Experiment gives CaAu2 (Imma) a volume of 21.88 Å³/atom (diffraction). According to RPBE, the Ca-Au compound CaAu₂ (#74) (compare: elements) has a V_0 (RPBE) of 23.97 Å^3/atom and a formation energy computed using the RPBE functional of -0.723 eV per atom.
According to RPBE, the niobium nickel telluride NbNi₆Te₂ (#107) (compare: mixture) has a V_0 (RPBE) of 15.64 Å^3/atom and a formation energy computed using the RPBE functional of -0.183 eV per atom.
When LaCoAl4 (Pmma) is measured, the volume is 18.40 Å³/atom (diffraction). At the RPBE level, the La-Co-Al compound LaCoAl₄ (#51) (compare: mixture) shows a V_0 (RPBE) of 18.69 Å^3/atom and a formation energy computed using the RPBE functional of -0.503 eV per atom.
At the RPBE level, the gadolinium aluminum oxide Gd₃AlO₆ (#36) (compare: mixture) shows a V_0 (RPBE) of 14.30 Å^3/atom, a formation energy computed using the RPBE functional of -3.181 eV per atom and a largest magnetic moment on any atom in GGA-RPBE of 6.81 μB.
According to RPBE, the zirconium nickel silicide Zr₂Ni₂Si₃ (#63) (compare: mixture) has a V_0 (RPBE) of 15.17 Å^3/atom and a formation energy computed using the RPBE functional of -0.789 eV per atom.
Experiment gives SnAuSc (F-43m) a volume of 22.04 Å³/atom (diffraction). At the RPBE level, half-Heusler SnAuSc (#216) (compare: mixture) shows a V_0 (RPBE) of 23.62 Å^3/atom and a formation energy computed using the RPBE functional of -0.734 eV per atom.
According to RPBE, the yttrium iron silicide Y₃Fe₂Si₃ (#63) (compare: mixture) has a V_0 (RPBE) of 18.95 Å^3/atom, a formation energy computed using the RPBE functional of -0.644 eV per atom and a largest magnetic moment on any atom in GGA-RPBE of 1.41 μB.